formula	space group	system	theory	remark	result	observed
Ti2CuB2	P4/mbm	-	DFT (r2SCAN)	-	ρ_ab (phonon-limited, 300 K) 36.55 uOhm cm; c-axis electron-phonon resistivity at 300 K 77.53 uOhm cm; e-ph coupling constant 0.579; electron mean free path (EMFP) at 300 K 3.910 nm	-
lanthanum copper oxysulfide	No. 129	-	DFT (PBEsol)	without LO-TO splitting	maximum zone-center phonon frequency (no LO-TO splitting) 464 cm⁻¹	-
SrCaGe	No. 216	-	GLLB-SC	-	electron band mass 0.48 m₀	-
cadmium germanium arsenide	No. 122	at the lattice parameters of ZnGeAs2	DFT (PBEsol)	-	computed bandgap energy 0.37 eV	unstrained CdGeAs2 (I-42d): band gap = 0.57 eV